Computed values

[PBE+D4] intermetallic AuCd, film with its surfaces parallel to the (11-20) planes, roughly 8 angstroms thick: E_vac − EF = 4.33 eV
[GGA-PBE] nickel aluminum antimonide Ni2AlSb in Pmm2, (110) facet, 7.2 Å thick film: E_vac − EF = 4.40 eV
[GGA-PBE] L12 ZnPt3(111) in Pm-3m, 6.8 Å thick film: E_vac − EF = 5.17 eV
[optB88-vdW] NbRu2Al in Fm-3m, (110) surface, 6.5 Å film: E_vac − EF = 4.86 eV
[GGA-PBE] CSi3(11-20) in R3m, 10.0 Å thick film: E_vac − EF = 4.62 eV
[GGA-PBE] Ga2NAs(110) in C2/m, 10.2 Å thick film: E_vac − EF = 4.36 eV
[r²SCAN] Sn4As3 in R-3m, (10-11) surface, 7.0 Å film: E_vac − EF = 4.45 eV
[GGA-PBE] TlGaSeTe, two-dimensional structure (remark: doubtful): E_vac − EF = 4.70 eV
[GGA-PBE] Ni2GeSi(010) in Pmc2_1, 17.2 Å thick film: E_vac − EF = 4.36 eV
[PBE+rVV10L] Ni2B (dinickel boride) in I4/mcm, (101) facet, 8.0 Å thick film: E_vac − EF = 4.94 eV
[RPBE] CaPd2As2 in I4/mmm, (100) surface, 8.7 Å film: E_vac − EF = 4.00 eV
[GGA-PBEsol] SrSi2 (strontium disilicide), film with its surfaces parallel to the (11-20) planes, thickness ~10 Å, Ba replacing the outermost Sr atoms: E_vac − EF = 3.09 eV
[GGA-PBEsol] B1 tantalum monocarbide(110), 9.4 Å thick film: E_vac − EF = 4.08 eV [lab value: TaC (Fm-3m): work function = 3.93 eV (298 K)]
[rev-vdW-DF2] Ni2SbPS6 in P31m, two-dimensional structure, 1L (remark: doubtful): E_vac − EF = 5.51 eV
[DFT-LDA] intermetallic CoPd(100) in Pmmn, 7.9 Å thick film: E_vac − EF = 4.62 eV
[GGA-PBEsol] corundum-type titanium sesquioxide(0001), 4.6 Å thick film: E_vac − EF = 3.34 eV [lab value: Ti2O3 (R-3c): work function = 3.9 eV (single crystal, (10-12) face, UHV cleaved)]
[GGA-PBE] Ti (titanium) in P6/mmm, (0001) facet, 14.9 Å thick film: E_vac − EF = 3.34 eV [lab value: Ti (P63/mmc): work function = 4.45 eV ((0001) face)]
[PBE+D3] SnP3 (tin triphosphide) in R-3m, (10-11) facet, 5.4 Å thick film: E_vac − EF = 4.00 eV
[PBE+D3(BJ)] YMoSe3 in P3m1, sheet, 2 layers (remark: doubtful): E_vac − EF = 4.36 eV
[GGA-PBE] CrTaO4 (chromium(III) tantalate) in Cmmm, (100) facet, 6.5 Å thick film: E_vac − EF = 5.09 eV
[GGA-PBE] W2MoS6, neutral W vacancy (site 1 of 2) in a sheet, 27-atom cell: E_vac − EF = 5.46 eV
[GGA-PBEsol] tantalum tungsten silicide TaWSi4 in Cmmm, (010) facet, 4.0 Å thick film: E_vac − EF = 4.47 eV
[GGA-PBEsol] intermetallic Mn3Pd2Au(010) in Cmmm, 6.0 Å thick film: E_vac − EF = 4.51 eV
[GGA-PBEsol] Si2CGe in P3m1, (11-20) surface, 5.2 Å film: E_vac − EF = 5.00 eV